Calculated properties

At the MACE-MPA-0 (machine-learned potential) level, TaGe2Sb (space group R3m) (remark: doubtful: it relaxed to a cell whose proportions differ from the given one's by over 8%) shows a formation energy of 0.1 eV per atom.
According to PBEsol, InAlN2 (space group #26) has a formation energy of -0.7 eV per atom.
According to PBE, LiBiO3 (space group R-3c) (remark: doubtful: it includes the strain energy of another functional's geometry) has a formation energy of -1.1 eV per atom.
At the PBE level, BiInO2Se (space group #107) (remark: doubtful: it includes the strain energy of another functional's geometry) shows a formation energy of -0.9 eV per atom.
At the BLYP level, α-MoB2 (space group P6/mmm) shows a formation energy of -0.2 eV per atom. As measured, it has a formation enthalpy of -96.2 kJ/mol (hexagonal, 298 K).
At the PBE level, YTaO4 (space group P-4m2) shows a formation energy of -3.1 eV per atom. In experiments on YTaO4 (M' monoclinic, P2/c), the formation enthalpy is -2067 kJ/mol (powder, 298 K, oxide melt solution calorimetry with literature oxide enthalpies).
At the LDA level, KTl2AsO4 (space group I-42m) shows a formation energy of -1.3 eV per atom.
At the PBE+D3(BJ) level, ZrPCl (space group #156) shows a formation energy of -1.2 eV per atom.